First-principles data

## trigonal Li2AlGa2As [P3m1]
PBE+D3(BJ) results
calculated E_gap: 0.00 eV

## cubic K2SbNbO6 [Fm-3m]
PBE results
calculated E_gap: 2.00 eV

## rhombohedral MgSiTe3 [R3m]
LDA results
calculated E_gap: 0.00 eV

## ordered GaTe0.25Se0.25S0.5, ultrathin sheet
PBE results
calculated E_gap: 1.33 eV

## AlN(10-10) surface, 8.1-Å-thick slab
PBEsol results
calculated E_gap: 2.58 eV
experiment: bulk AlN (wurtzite, P63mc): band gap = 6.2 eV (300 K, direct)

## hexagonal PdNi [P-6m2]
r²SCAN results
calculated E_gap: 0.00 eV

## Ra, (110) film, about 11 Å thick, with Ba for the outermost Ra
PBEsol results
calculated E_gap: 0.00 eV

## GaN(10-10) surface, 11.0-Å-thick slab
PBEsol results
calculated E_gap: 1.60 eV
experiment: bulk GaN (wurtzite, P63mc): band gap = 3.42 eV (300 K)

## orthorhombic Si3GeSn2 [Imm2]
HSE06 results
calculated E_gap: 0.73 eV

## rhombohedral CdScInO4(11-20) surface [R3m], 8.7-Å-thick slab
r²SCAN results
calculated E_gap: 2.00 eV

## beta-FeB [Pnma], (001) surface, 8.0 Å film
optB86b-vdW results
calculated E_gap: 0.00 eV
experiment: bulk FeB (Pnma): band gap = 0 eV (a metal, no gap)

## trigonal Pt2Ga3(0001) surface [P-3m1], 5.2-Å-thick slab
PBE results
calculated E_gap: 0.00 eV

## rhombohedral YTaC2(11-20) surface [R-3m], 4.9-Å-thick slab
LDA results
calculated E_gap: 0.00 eV

## orthorhombic MgSiN2 [Pna21], (010) surface, 6.5 Å film
HSE06@PBE results
calculated E_gap: 3.88 eV
experiment: bulk MgSiN2 (wurtzite-type superstructure, orthorhombic, Pna21): band gap = 5.6 eV (powder, X-ray absorption and emission spectroscopy)

## HfW5N6 [P-31m]
r²SCAN results
calculated E_gap: 0.00 eV

## P-AuBr
PBE0@PBE results
calculated E_gap: 3.20 eV

## orthorhombic ordered GaP0.2As0.4Sb0.4(100) surface [Imm2], 4.2-Å-thick slab
PBE results
calculated E_gap: 1.29 eV

## monoclinic InSe [Cm]
HSE06+D3(BJ) results
calculated E_gap: 1.03 eV
experiment: InSe (phase not stated): band gap = 1.2 eV (approximate)

## monoclinic ordered BiSbSe1.5Te1.5 [C2/m], ultrathin sheet, 2-layer
HSE06@PBE results
calculated E_gap: 0.60 eV

## GaAl5As2P4 [Pm]
LDA results
calculated E_gap: 1.38 eV

## orthorhombic TiNbO4 [Cmmm]
HSE06 results
calculated E_gap: 0.00 eV

## CaBGeP [P4/nmm]
LDA results
calculated E_gap: 0.00 eV

## marcasite FeTe2 [Pnnm]
PBE results
calculated E_gap: 0.15 eV
experiment: band gap = 0.92 eV (thermal gap)

## orthorhombic Li2HOI(001) surface [Pnma], 9.9-Å-thick slab
HSE06 results
calculated E_gap: 4.73 eV